{"compound": "lithium hexafluoromolybdate(IV)", "space_group": "P312, no. 149", "system": "(0001) biaxial strain, ε_∥ = -1.5%, ε_⊥ = 0", "method": "HSE06", "largest spin moment on one atom [μB]": 1.724}
{"compound": "full-Heusler FeCo2Si", "system": "[001]–[110] shear strain: +3.6%", "method": "PBEsol+SOC", "largest spin moment on one atom [μB]": 2.667, "largest orbital moment on one atom, in size [μB]": 0.067, "observed": "unstrained FeCo2Si (L2_1 full Heusler, Fm-3m): ordered moment 2.6 μB (for Fe, 300 K, XMCD at L2)"}